compound, space group, case, measured, functional, remark, result
hexagonal Ca₃TiCBi₂, P6̄m2, -, -, PBE, -, unit cell dimension a 3.718 Å; lattice parameter c 15.34 Å
aluminum arsenide, -, "(1 1 0) facet, slab thickness = 18.1 Å", AlAs (F-43m): ionisation energy = 6 eV, PBEsol, -, ionization potential 5.35 eV
orthorhombic Ga₂AlP₃, Imm2, "(0 1 0) facet, slab thickness = 11.7 Å", -, PBE0@PBE, -, ionization potential 6.30 eV
rhombohedral ZnSnAsSb, R3m, -, -, PET-MAD-S 1.6 (machine-learned potential), without LO-TO splitting, top zone-centre optical mode 227 cm^-1
CdZnS2, R3m, -, -, HSE06@PBE, -, calculated maximum gap around the Fermi energy 2.371 eV; calculated electronic gap between occupied and empty levels 2.371 eV
orthorhombic ordered PtGe₀.₅Si₀.₅, Pmn2₁, "(1 0 0) facet, slab thickness = 3.6 Å", -, LDA, -, surface energy per unit area 1.23 J/m2
orthorhombic ordered Zr₁.₅Ti₀.₅N, Amm2, "(0 1 0) facet, slab thickness = 3.8 Å", -, LDA, -, density of states N(E) averaged over approximately EF ± 0.2 eV 0.892 states/eV per atom
rhombohedral Au₅Sb, R32, "neutral V_Sb center, in the gold-rich limit, using a cell of 24 atoms", -, r2SCAN+D4, doubtful: it includes the strain energy of another functional's geometry, defect formation energy 0.63 eV
trigonal YSc₂N₃, P3̄m1, -, -, PET-OMat-S (machine-learned potential), -, isotropic shear modulus μ (Hill approximation) 134.0 GPa; polycrystalline Young's modulus (Hill) 321.0 GPa; C11 355.9 GPa; C12 92.86 GPa; C13 80.65 GPa; C33 373.5 GPa
B2 AgSc, -, "(1 1 0) facet, slab thickness = 12.0 Å", -, PBEsol, -, surface energy per unit area 1.26 J/m2
SbSeI, Pnma, "Te substituting for I, 1 in 8", undoped SbSeI (Pnma): band gap = 1.71 eV, r2SCAN, -, calculated maximum gap around the Fermi energy 0.887 eV; calculated electronic gap between occupied and empty levels 0.221 eV
tetragonal cadmium indate, I4₁/amd, "Ga_Cd center, 1 out of 4", -, PBEsol, doubtful, energy of substitution -0.72 eV
LaCoSi, P4/nmm, "neutral Si-on-Co antisite, 24-atom cell", -, r2SCAN, -, density of states N(E) averaged over approximately EF ± 0.4 eV 0.519 states/eV per atom; degree of spin polarisation around EF 23.44 %; net spin magnetisation per cell 4.554 μ_B; largest atomic spin magnetic moment 0.758 μ_B
HfZrTi2O8, P1, -, -, MACE-MPA-0+D3(BJ) (machine-learned potential), -, cell volume per atom 10.7 Å³/atom
BiCuSeO, P4/nmm, "(100) surface, 3.9 Å film", -, PW91, doubtful: it includes the strain energy of another functional's geometry, surface energy per unit area 0.35 J/m2
orthorhombic Ti₂MoSi₆, C222, "(0 0 1) facet, slab thickness = 19.6 Å", -, PBE, -, surface energy per unit area 1.93 J/m2
trigonal lead dibromide, P3m1, "neutral V_Br center (site 2 of 6), in the bromine-rich limit, using a cell of 36 atoms", -, r2SCAN+rVV10, -, defect formation energy 3.12 eV
FePd, R-3m, "(11-20) surface, 6.7 Å film", -, PBEsol, -, surface energy per unit area 2.07 J/m2
tetragonal NiAgCu₂, I4̄m2, -, -, r2SCAN, -, cell volume per atom 12.6 Å³/atom
tetragonal scandium tantalate, I4₁md, -, -, MACE-MPA-0 (machine-learned potential), -, isotropic shear modulus μ (Hill approximation) 87.17 GPa; polycrystalline Young's modulus (Hill) 227.1 GPa; C11 391.3 GPa; C12 25.07 GPa; C13 125.6 GPa; C33 410.9 GPa
rhombohedral ordered Ga₀.₅Al₀.₅As₀.₅Sb₀.₅, R3m, -, -, LDA, -, unit cell dimension a 4.140 Å; lattice parameter c 20.33 Å; crystallographic density Dx 4.843 g/cm³; mean NN distance 2.487 Å; minimum distance between any two atoms 2.438 Å
trigonal ordered Hg₀.₅Zn₀.₅S, P3m1, "(112̄0) facet, slab thickness = 7.9 Å", -, HSE06@PBE, -, electron affinity (EA) 4.07 eV
SiO2, Ima2, "neutral Si vacancy, 48-atom cell, O-rich", -, r2SCAN, -, defect formation energy 7.56 eV
titanium mononitride, -, "(0 0 1) facet, slab thickness = 10.5 Å", -, r2SCAN, -, surface energy per unit area 1.48 J/m2